Within LDA, Li6CdZn in No. 166 (-3.6% isotropic strain within the (0001) plane) is found to have a volume of 15.1 Å³ per atom. SbNbSe4 in Cmmm was studied in PET-MAD-S 1.6 (machine-learned potential) (remark: without LO-TO splitting), where its highest zone-center phonon frequency equals 218 cm⁻¹. TaNb3S8 in No. 10 (-0.75% isotropic strain within the (001) plane) was studied in GFN1-xTB (tight binding) (remark: doubtful: this method may have relaxed the cell to another structure than the given one), where its volume equals 16.2 Å³ per atom. Within r²SCAN, C15 HfCo2 in No. 227 is found to have a largest spin moment on one atom of 1.294 μB. Within rigid-ion Morse (force field), cubic Sc2O3 is found to have a volume of 12.0 Å³ per atom. As measured, it has a volume of 11.92 Å³/atom (diffraction). Mg3S2Se in No. 156 was studied in LDA, where its lowest optical phonon at the zone centre (negative if imaginary) equals 53.48 cm⁻¹. HfAu2 in I4/mmm was studied in PET-OMat-S (machine-learned potential), where its lowest optical phonon at the zone centre (negative if imaginary) equals 96.64 cm⁻¹. La2MnAlO6 in No. 123 (under 5 GPa pressure) was studied in GGA-PBEsol (remark: doubtful), where its net magnetic moment equals 0.35 μB per atom. Within GGA-PBEsol, TiMn2 Laves phase (+2% isotropic strain within the (0001) plane) is found to have a density of states within about 0.4 eV of the Fermi level of 1.339 states/eV per atom and a mean in-plane stress, positive in tension of 6.893 GPa. Cd3Al2Ge3C2 in P-6m2 (at 3 GPa) was studied in MS2, where its density of states within about 0.2 eV of the Fermi level equals 0.446 states/eV per atom. Pd3P2S8 in No. 164 was studied in PBE+D3(BJ) (remark: without LO-TO splitting), where its highest zone-center phonon frequency equals 701 cm⁻¹. Measurements on it find a highest zone-centre phonon of 720 cm⁻¹ (Raman). CdGeSb2Se5 in P3m1 (+0.5% biaxial strain in the (0001) plane) was studied in rev-vdW-DF2, where its volume equals 25.4 Å³ per atom. Ta3W4Ag in No. 6 (+0.5% [010] uniaxial strain) was studied in GGA-PBE, where its density of states within about 0.2 eV of the Fermi level equals 0.713 states/eV per atom, its energy relative to the unstrained cell equals 0.242 meV/atom and its uniaxial stress, positive in tension equals 1.065 GPa. MgGaAlSe4 in I-4 (at 4 GPa) was studied in r2SCAN+D4 (remark: without LO-TO splitting), where its highest zone-center phonon frequency equals 400 cm⁻¹. Within GGA-PBEsol, AuCu2I3 in P3m1 (-1.2% uniaxial strain along [11-20]) is found to have a mean transverse strain of 0.440 %. Sn2GeSi in P-4m2 was studied in GGA-PBEsol, where its lattice constant a equals 4.285 Å, its lattice constant c equals 6.043 Å, its density equals 5.062 g/cm³, its mean distance to the nearest neighbour equals 2.614 Å, its shortest distance from Si to its first shell of neighbours equals 2.606 Å and its longest distance from Si to its first shell of neighbours equals 2.606 Å. In2AlGaAs3Sb in No. 38 (ordered Amm2 structure with 100% unlike-atom pairs) was studied in HSE03 (remark: doubtful: it includes the strain energy of another functional's geometry), where its energy relative to the Pmm2 order equals 8.730 meV/atom. rhombohedral LaFeO3 in No. 167 was studied in r²SCAN, where its largest spin moment on one atom equals 3.990 μB. As measured, LaFeO3 (Pnma) has an ordered moment of 3.77 μB (powder, for Fe, time-of-flight neutron diffraction). Within GGA-PBE, SnGeSi2O8 in No. 5 (+1.5% isotropic strain within the (001) plane) is found to have a longest distance from O to its first shell of neighbours of 1.758 Å and a strain normal to the (001) plane of -0.475 %. Within MACE-MPA-0 (machine-learned potential), Mo7Co in No. 65 is found to have a shear modulus (Hill average) of 91.06 GPa, a Young's modulus (Hill average) of 246.0 GPa, a Poisson's ratio (Hill average) of 0.351, a longitudinal speed of sound in a polycrystal of 6.290 km/s, a transverse speed of sound in a polycrystal of 3.017 km/s and an elastic Debye temperature of 408.1 K. Within GGA-PBEsol, FeB in Pnma is found to have a volume of 7.7 Å³ per atom. When FeB (Pnma) is measured, the volume is 8.23 Å³/atom (300 K, diffraction). TiSnSi2O8 in Pmmm was studied in r²SCAN (remark: doubtful: it includes the strain energy of another functional's geometry), where its energy relative to the Immm order equals 10.26 meV/atom. Within GFN1-xTB (tight binding), SiC in No. 187 (-1% [1-100] uniaxial strain) is found to have a volume of 15.9 Å³ per atom. Experimentally, unstrained SiC (R3m) has a volume of 10.33 Å³/atom (diffraction). Within GGA-PBE, W in Im-3m is found to have an elastic constant C44 of 142.9 GPa, a Poisson's ratio (Hill average) of 0.289, a longitudinal speed of sound in a polycrystal of 5.151 km/s, a transverse speed of sound in a polycrystal of 2.807 km/s and an elastic Debye temperature of 368.8 K. As measured, it has a C44 of 160 GPa (bcc), a Poisson's ratio of 0.28 (polycrystal, 295 K), a longitudinal speed of sound of 5410 m/s, a transverse speed of sound of 2.909 km/s (cubic, 0 K) and a Debye temperature of 383 K (calorimetric, low-temperature limit). In5PAs4 in No. 82 (+1% isotropic strain within the (001) plane) was studied in GFN1-xTB (tight binding) (remark: without LO-TO splitting), where its highest zone-center phonon frequency equals 323 cm⁻¹. Within r²SCAN, GeBi2Sb2Se7 in No. 156 (remark: doubtful: the gap is so narrow that the bands may be inverted) is found to have a mean electron effective mass of 0.14 electron masses. W2ReO9 in No. 65 was studied in GGA-PBE, where its volume equals 15.3 Å³ per atom. Within GGA-PBE, GaAlBAs3 in No. 156 (+0.8% isotropic strain within the (0001) plane) is found to have a lowest optical phonon at the zone centre (negative if imaginary) of 60.61 cm⁻¹. PtIrGe2 in No. 26 was studied in GGA-PBEsol, where its longest distance from Ir to its first shell of neighbours equals 3.055 Å. Within LDA, PdIn4 in No. 68 (remark: doubtful: it includes the strain energy of another functional's geometry) is found to have a formation energy of -0.18 eV per atom. Within PET-OMat-S (machine-learned potential), Mn in No. 225 is found to have a bulk modulus of 75 GPa. In experiments on Mn (I-43m), the bulk modulus is 131 GPa (powder, X-ray diffraction in a diamond anvil cell to 42 GPa). Within GGA-PBE, GaAlSb2 in Ima2 is found to have an energy relative to the P-4m2 order of -0.333 meV/atom.